DFT results

Task: estimate the hybrid DFT (HSE06) result for Al on the Si site (Al_Si) in cubic TaIrSi (space group F-43m) (1 out of 16).
Answer: calculated maximum gap around the Fermi energy 1.249 eV and calculated electronic gap between occupied and empty levels 0.000 eV

Q: What does hybrid DFT (HSE06) give for Ba on the Rb site (Ba_Rb) in orthorhombic RbKC2 (space group Pnma) (1 out of 8)?
A: The calculated maximum gap around the Fermi energy is 3.933 eV, the calculated electronic gap between occupied and empty levels is 0.494 eV, the total magnetization of the cell is 1 Bohr magnetons and the largest local spin magnetic moment μ_spin is 0.140 Bohr magnetons.

Task: estimate the DSH+SOC result for triclinic SrAg2GeS3Se (space group P1).
Answer: calculated maximum gap around the Fermi energy 1.724 eV and calculated electronic gap between occupied and empty levels 1.724 eV

Task: estimate the hybrid DFT (HSE06) result for S substituting for Cl in Rb2MnHgCl6 (space group I4/mmm) (1 in 18) (remark: not the ground state).
Answer: calculated maximum gap around the Fermi energy 1.075 eV, calculated electronic gap between occupied and empty levels 1.075 eV, total magnetization of the cell 14 Bohr magnetons and largest local spin magnetic moment μ_spin 4.529 Bohr magnetons

Task: estimate the SOGGA11-X result for a neutral Si vacancy (site 1 of 10) in SnSi10C (space group Pm) (48-atom cell) (remark: doubtful).
Answer: calculated maximum gap around the Fermi energy 1.059 eV, calculated electronic gap between occupied and empty levels 1.059 eV, total magnetization of the cell 2 Bohr magnetons and largest local spin magnetic moment μ_spin 0.148 Bohr magnetons

Q: What does r²SCAN50 give for a neutral P-on-As antisite (site 1 of 5) in InGa6P2As5 (space group Imm2) (28-atom cell)?
A: The calculated maximum gap around the Fermi energy is 3.676 eV and the calculated electronic gap between occupied and empty levels is 3.676 eV.

Task: estimate the DD-r²SCANH result for Zn at the B position in K2LiBO3 (space group C2, No. 5) (1 out of 4) (remark: doubtful).
Answer: calculated maximum gap around the Fermi energy 3.563 eV

Q: What does DFT-LDA give for Li on the Ag site (Li_Ag) in orthorhombic Ag2SeO4 (space group Fddd) (1 out of 8)?
A: The calculated maximum gap around the Fermi energy is 0.416 eV and the calculated electronic gap between occupied and empty levels is 0.416 eV.

Task: estimate the hybrid DFT (HSE06) result for LuBiO4 (space group C2/c).
Answer: calculated maximum gap around the Fermi energy 3.188 eV and calculated electronic gap between occupied and empty levels 2.290 eV

Task: estimate the DFT (r2SCAN) result for P on the O site (P_O) (site 2 of 4) in pseudolyonsite (Cu3V2O8) (1 out of 16) (remark: not the ground state).
Answer: calculated maximum gap around the Fermi energy 0.517 eV and calculated electronic gap between occupied and empty levels 0.000 eV
As measured, Cu3V2O8 (phase not stated) has a band gap of 2.0 eV (n-type, approximate).

Task: estimate the DSH result for monoclinic Bi3GaO6 (space group P2_1/c).
Answer: calculated maximum gap around the Fermi energy 3.450 eV and calculated electronic gap between occupied and empty levels 3.450 eV

Task: estimate the hybrid DFT (HSE06) result for CuAu-ordered CuInS2.
Answer: calculated maximum gap around the Fermi energy 1.162 eV and calculated electronic gap between occupied and empty levels 1.162 eV
Measurements on CuInS2 (chalcopyrite, I-42d) find a band gap of 1.5 eV.

Q: What does hybrid DFT (HSE06) give for a neutral N monovacancy (V_N) in rhombohedral CaZrN2 (space group R-3m) (28-atom simulation cell)?
A: The calculated maximum gap around the Fermi energy is 1.335 eV and the calculated electronic gap between occupied and empty levels is 0.000 eV.

Task: estimate the r²SCAN+rVV10 result for a neutral O monovacancy (V_O) (next to 3 Mg and 1 Si) in monoclinic Mg4SnSiO8 (space group C2/m) (28-atom simulation cell).
Answer: calculated maximum gap around the Fermi energy 1.832 eV and calculated electronic gap between occupied and empty levels 1.338 eV

Q: What does AM05 give for Si substituting for Sn in stannite Cu2CdSnSe4 (space group I-42m) (20% Si)?
A: The calculated maximum gap around the Fermi energy is 0.255 eV and the calculated electronic gap between occupied and empty levels is 0.000 eV.
When undoped Cu2CdSnSe4 (I-42m) is measured, the band gap is 0.98 eV.

Task: estimate the BEEF-vdW result for Mg2Cd3HgS6 (space group Cm).
Answer: calculated maximum gap around the Fermi energy 1.420 eV and calculated electronic gap between occupied and empty levels 1.420 eV

Q: What does hybrid DFT (HSE06) give for Gd2Mo3O12 (space group P-421m)?
A: The calculated maximum gap around the Fermi energy is 5.150 eV, the calculated electronic gap between occupied and empty levels is 5.150 eV and the largest local spin magnetic moment μ_spin is 6.933 Bohr magnetons.

Task: estimate the HSE06+SOC result for Pb on the Cd site (Pb_Cd) in rhombohedral CdCN2 (space group R-3m) (1 out of 13).
Answer: calculated maximum gap around the Fermi energy 3.840 eV and calculated electronic gap between occupied and empty levels 3.840 eV

Task: estimate the DFT (r2SCAN) result for a neutral O monovacancy (V_O) (next to 1 Mn and 2 Sc) in orthorhombic Sc2MnTeO8 (space group Cmmm) (24-atom simulation cell).
Answer: calculated maximum gap around the Fermi energy 0.926 eV and calculated electronic gap between occupied and empty levels 0.926 eV

Q: What does hybrid DFT (HSE06) give for Ga on the Al site (Ga_Al) in tetragonal Al2SiTe (space group I-42d) (1 out of 16)?
A: The calculated maximum gap around the Fermi energy is 1.585 eV and the calculated electronic gap between occupied and empty levels is 1.585 eV.

Task: estimate the hybrid DFT (HSE06) result for Ta on the Cu site (Ta_Cu) in orthorhombic Cu2ZnSiS4 (space group Pmn2_1) (Ta doping level: 12.5%).
Answer: calculated maximum gap around the Fermi energy 1.330 eV, calculated electronic gap between occupied and empty levels 0.270 eV, total magnetization of the cell 2 Bohr magnetons and largest local spin magnetic moment μ_spin 0.830 Bohr magnetons
In the lab, undoped Cu2ZnSiS4 (wurtz-stannite, Pmn21) shows a band gap of 2.97 eV (300 K, indirect).

Task: estimate the DD-RSH-CAM result for monoclinic SrCaI4 (space group P2/m).
Answer: calculated maximum gap around the Fermi energy 5.785 eV and calculated electronic gap between occupied and empty levels 5.785 eV

Task: estimate the B3LYP result for orthorhombic Na3Sr2CaSb2Bi (space group Amm2).
Answer: calculated maximum gap around the Fermi energy 1.725 eV and calculated electronic gap between occupied and empty levels 1.725 eV

Task: estimate the WC result for Pd on the Si site (Pd_Si) (site 2 of 4) in triclinic SiO2 (space group P1) (1 out of 8).
Answer: calculated maximum gap around the Fermi energy 2.945 eV and calculated electronic gap between occupied and empty levels 0.615 eV
Experiment gives undoped SiO2 (phase not stated) a band gap of 9.0 eV (300 K).